Ti2NCl2 [P-3m1] / PBE / average volume per atom: 17.3 Å³ per atom
SrMnHf2O6 [R3] / r²SCAN+U / total magnetic moment per atom: 0.00 μB per atom
MgMn2(BO3)2 [P21212] / r²SCAN+U / calculated direct band gap: 3.53 eV
BiNiO3 [R3] / r2SCAN / average volume per atom: 11.4 Å³ per atom
LiPbBiCl6 [P-6] / a fit to the RPA's screening (on r²SCAN's bands) / inverse screening radius: 1.26 Å⁻¹
Be2PN3 [Cmc21] / HSE06 / total magnetic moment per atom: 0.00 μB per atom
Ba4Ir5Cd [C2/m] / r2SCAN / crystallographic density D_x: 10.58 g/cm^3 / atomisation energy per atom: 4.71 eV/atom / density of states at the Fermi energy: 0.53 per eV per atom
rhombohedral perovskite LaGaO3 / the RPA on the volume (on PBEsol's orbitals) / V_0 (RPA): 11.83 Å³ per atom; vs measured: volume = 11.91 Å³/atom (diffraction)
Mn2RuPd3Pt6 [P-3m1] / r2SCAN / crystallographic density D_x: 15.71 g/cm^3 / energy above the convex hull of competing phases: 40 meV atom⁻¹ / atomisation energy per atom: 5.23 eV/atom / density of states at the Fermi energy: 0.70 per eV per atom
Cs2Pb2O5 [C2/m] / r2SCAN / mass of O2 liberated in step 1 per unit mass of starting material: 1.4 %
MnC2O5 [C2] / PBE / average volume per atom: 17.4 Å³ per atom
LiAg4As2 [R-3m] / r2SCAN / ΔH_f: -0.07 eV/atom
Na3YV2O8 [P-3m1] / r²SCAN+rVV10 / average volume per atom: 14.3 Å³ per atom
stannite Cu2ZnGeSe4 / HSE06 / calculated band-gap energy: 0.81 eV; vs measured: Cu2ZnGeSe4 (I-4): band gap = 1.38 eV (powder, diffuse reflectance)
Na6BiH2Br [Fm-3m] / r²SCAN+rVV10 / crystallographic density D_x: 3.41 g/cm^3 / atomisation energy per atom: 2.20 eV/atom
AgPO3 [R32] / PBE / crystallographic density D_x: 1.47 g/cm^3 / energy above the convex hull of competing phases: 38 meV atom⁻¹ / atomisation energy per atom: 4.57 eV/atom
Cs2PoF6 [Fm-3m] / r2SCAN / ΔH_f: -2.68 eV/atom
NaTa2BS2 [R3m] / r2SCAN / ΔH_f: -1.15 eV/atom
Cs2CrCl5 [P4/mmm] / r²SCAN+U / average volume per atom: 33.7 Å³ per atom
Sc2Mo3Si4 [Pnma] / r2SCAN / crystallographic density D_x: 5.82 g/cm^3 / energy above the convex hull of competing phases: -74 meV atom⁻¹ / atomisation energy per atom: 5.59 eV/atom / density of states at the Fermi energy: 0.26 per eV per atom
(CH5N)(C2N2S3) [P1] / r²SCAN+D4 / ΔH_f: 0.12 eV/atom
Ti4N5 [I4/m] / the RPA on formation and cohesion (on PBEsol's orbitals) / E_coh (RPA): 6.10 eV/atom
CoGa2 [Cmmm] / PBE / total magnetic moment per atom: 0.00 μB per atom
CoFeMoO6 [P42nm] / r²SCAN+rVV10 / calculated direct band gap: 0.70 eV